DFT results

* Li2GeTeO6 (space group R3), biaxially strained by -1.5% in the (11-20) plane: DFT (PBE) volume 10 Å³/atom
* YAgSe2 (space group P212121): r2SCAN meta-GGA volume 25 Å³/atom
* Au3Cu3Sn2 (space group Pmm2): DFT (PBEsol) density of states within about 0.2 eV of the Fermi level 0.275 states/eV per atom
* MoReSn2S8 (space group P3m1): DFT (PBE) (remark: doubtful: it includes the strain energy of another functional's geometry) energy of formation -0.2 eV/atom
* cubic perovskite cesium strontium trifluoride: HSE06@PBE calculated band gap 8.5 eV
* ZrMoN2 (space group P-3m1): DFT (PBE) density of states within about 0.2 eV of the Fermi level 0.313 states/eV per atom, mean Fermi velocity 3.618 10⁵ m/s
* Ti2CdPb (space group Pmmm), biaxially strained by +1.5% in the (001) plane: DFT (PBE) longest distance from Pb to its first shell of neighbours 3.131 Å, strain normal to the (001) plane -1.010 %
* SrZnSbF (space group P4/nmm): PBE+D4 volume 22 Å³/atom
* Ag2SnCl6 (space group Fm-3m): DFT (PBEsol) (remark: without LO-TO splitting) top optical phonon 347 cm-1
* ilmenite-type ZnSnO3 (space group R-3): DFT-LDA calculated smallest direct gap 1.343 eV; vs experiment: optical gap = 3.7 eV (at an unstated temperature, by optical absorption)
* Co3Ni3Cd2C2 (space group P4mm): DFT-LDA volume 11 Å³/atom
* ordered Ta0.5Nb0.5B (space group Amm2), +1% [100] uniaxial strain: r²SCAN+rVV10 calculated band gap 0.0 eV
* Pb3C2Ge (space group P3m1): r2SCAN meta-GGA (remark: doubtful: it includes the strain energy of another functional's geometry) energy of formation 1.1 eV/atom
* Al2InGaO6 (space group P-3m1), +2.25% uniaxial strain along [0001], other dimensions held: CHGNet 0.3.0 (machine-learned potential) energy relative to the unstrained cell 5.145 meV/atom, uniaxial stress, positive in tension 6.490 GPa
* CdBe3SeTe3 (space group Pmm2): MACE-MPA-0 (machine-learned potential) (remark: without LO-TO splitting) top optical phonon 517 cm-1
* BaMnSe2 (space group R-3m), at 6 GPa: MACE-MPA-0 (machine-learned potential) volume 25 Å³/atom
* Hf3WFe8 (space group P3m1): DFT (PBE) net moment 1.0 μB/atom
* Fe2Pt2Ni (space group I4mm): DFT (PBE) net moment 1.4 μB/atom
* TaNbCN (space group P4/mmm), biaxially strained by +2.4% in the (100) plane: WC density of states within about 0.2 eV of the Fermi level 0.407 states/eV per atom, mean Fermi velocity 8.218 10⁵ m/s
* diplatinum silicide (space group I4/mmm): DFT (PBE) density of states within about 0.2 eV of the Fermi level 0.254 states/eV per atom, mean Fermi velocity 10.46 10⁵ m/s, Drude plasma energy (mean over directions) 7.047 eV, Drude plasma energy (in the basal plane) 5.907 eV, Drude plasma energy (along c) 8.899 eV, resistivity times mean free path, ρλ (mean over directions) 11.24 10⁻¹⁶ Ω m²
* cubic NaTaO3 (space group Pm-3m), +3% biaxial strain in the (001) plane: GW (G0W0 from PBE) calculated band gap 3.3 eV; vs experiment: unstrained NaTaO3 (perovskite, Pnma): band gap = 4.0 eV (powder, diffuse reflectance)
* ordered Si0.5Ge0.25Sn0.25 (space group R3m), biaxially strained by +3% in the (10-10) plane: GFN1-xTB (tight binding) energy relative to the unstrained cell 17.53 meV/atom, mean in-plane stress, positive in tension 3.620 GPa
* BaFe2SnO6 (space group R32): rigid-ion Morse (force field) volume 12 Å³/atom
* gallium monosulfide, isolated sheet: DFT (PBE) mean electron mass 0.54 m_e